* wurtzite zinc telluride in P63mc: HSE06+D3 calculated minimum vertical gap between the valence and conduction bands 2.45 eV, mass per unit volume 5.81 g/cm³, formation energy ΔEcp relative to the most competing phases 7 meV per atom [measured: ZnTe (P63mc): band gap 2.3 eV (nanostructure, micro-photoluminescence of single nanowires at room temperature); ZnTe (cubic, F-43m): density 5.51 g/cm³ (298 K)]
* ThCu2Sn2 in P4/nmm, (112) surface: PET-MAD E_ads(CH4, molecular) (MLIP energies and geometries) -0.29 eV, machine-learned force field (MLFF) energy of side-by-side CH4 dissociation products at MLFF-optimized geometries -0.21 eV
* Os/Co3/Ag1 at +0.5% strain: Quantum ESPRESSO (ultrasoft) E_vac − EF 4.60 eV
* MgTc3Co3P4 in P-6m2: DFT (PBEsol) net spin moment 0.0 Bohr magnetons per atom
* K2Cu9S6 in Cm: DFT (r2SCAN) net spin moment 0.0 Bohr magnetons per atom
* cesium nitrite in Cm, (0 1 0) surface: r2SCAN+rVV10 (remark: perhaps lowered by a distortion) surface energy σ 0.2 J/m^2
* Cs8Sb2O9 in P-1: DFT (r2SCAN) mass per unit volume 4.71 g/cm³, cohesion energy 3.51 eV per atom
* BaZnSi in P63/mmc, (10-12) surface: DFT (PBE) surface energy σ 0.6 J/m^2
* AgCuZnCl4 in Pc: DFT (r2SCAN) mass per unit volume 3.69 g/cm³, cohesion energy 2.82 eV per atom
* Pt/Co/Rh(111) surface strained by +1%: our DFT code (PBE) εd − EF -2.64 eV, lowest swap energy with the first subsurface layer 0.75 eV, upward shift of OH from the scaling line 0.32 eV, oxygen reduction overpotential 0.480 V, HER overpotential 0.07 V
* CuScSe2 in P3m1: DFT (r2SCAN) cell volume per atom 21 Å³/atom
* BaAgBi in P4/nmm: r2SCAN+rVV10 mass per unit volume 7.75 g/cm³, formation energy ΔEcp relative to the most competing phases 68 meV per atom, cohesion energy 3.37 eV per atom, density of states at the Fermi energy 0.07 per eV per atom
* Na-doped (10^17.25 cm⁻³) CdTe alloyed with 50% ZnTe and grown at 620 °C with an anion share of 1: our DFT code (r2SCAN) (remark: in holes, at the solubility limit) doping limit in cm⁻³ (log10) 18.60
* CsLi4Pt8 in P-6m2: DFT (PBE) net spin moment 0.0 Bohr magnetons per atom
* NaLi4 in I4/mmm: DFT (LDA) calculated band-gap energy 0.0 eV
* CaPb(OH)4 in P2/m, (0 1 1) surface: r2SCAN+rVV10 valence band maximum below the vacuum level 4.6 eV
* CaZn26S27 in F-43m: DFT (r2SCAN) calculated band-gap energy 2.7 eV
* HfPdAg in I4mm, (110) surface: DFT (r2SCAN) vacuum work function 4.4 eV
* Si with 10% Ge, doped with 10^19.25 cm⁻³ Ga, grown at 900 °C: VASP (PBEsol) log₁₀(p/cm⁻³) 19.25, common logarithm of the compensating charge per cubic centimetre 12.43, decimal logarithm of the solubility in atoms per cubic centimetre 20.07, supersaturation Δμ -0.237 eV
* Ba incorporated in a 30-nanometer Al9Ga11In16N36 film: HSE06 configuration-coordinate curves capture barrier for electrons 0.103 eV
* LaMnSi in P4/nmm: DFT (r2SCAN) max. atomic moment 3.64 Bohr magnetons, energetic preference for ferromagnetism over the lowest-lying alternative ordering -146 meV per magnetic atom [measured: ordered moment 3.27 μB (for Mn, at 1.4 K, by neutron diffraction, on a polycrystal)]
* BaSrCu2 in P63mc: r2SCAN+rVV10 cell volume per atom 33 Å³/atom
* AcTlSi in Imma: DFT (r2SCAN) mass per unit volume 9.01 g/cm³, cohesion energy 3.89 eV per atom, density of states at the Fermi energy 0.267 per eV per atom
* Ba2HfSiO6 in Fm-3m: DFT (r2SCAN) cell volume per atom 12 Å³/atom
* SrCd2Br6 in R-3, (0001) surface, against: CdTe: HSE06, with the vacuum from r2SCAN+rVV10 HSE06 depth of the valence band maximum below the vacuum level 8.01 eV, EA (HSE06) 3.81 eV
* ThCr2Si2-type LaCo2P2 in I4/mmm, (001) surface: RPBE C adsorption energy (RPBE) 3.12 eV, DFT-RPBE CH3 adsorption energy 0.24 eV, ΔE_C* − ΔE_CH3* from RPBE 2.88 eV
* RbBiCo2O6 in R-3: PET-OMat, on slabs that it relaxed and DFT didn't area-weighted surface energy ⟨γ⟩ from the Wulff construction (MLIP-relaxed slabs, no DFT relaxation) 0.48 J/m^2, area fraction of the dominant facet family in the Wulff shape (slabs relaxed by MLIP only) 38 %, equilibrium crystal shape (ECS) flatness with MLFF-only slab relaxation 1.94, elongation of the equilibrium crystal habit, based on surface slabs optimised with a machine-learned potential alone 1, Wulff shape sphericity from slabs relaxed only with a machine-learned potential 0.87
* HfO2: polar orthorhombic HfO2 with 4 C and 1 N added, and 3 O removed, in charge state +1, structure 8e3c78: DFT (r2SCAN) E − E_start -1.05 eV
* Rb2Zn3O4 in Ibam: r2SCAN+rVV10 calculated band-gap energy 2.4 eV
* Ga3InAs4 at +1.2% strain: DFT (PBEsol) energy relative to the phase-separated binaries 17.3 meV per atom
* ScBe3AlC3 in R3m: hybrid DFT (HSE06) calculated band-gap energy 0.8 eV
* CsLiCdS2 in I-4m2: r2SCAN+rVV10 mass per unit volume 4.17 g/cm³, formation energy ΔEcp relative to the most competing phases -39 meV per atom, cohesion energy 3.26 eV per atom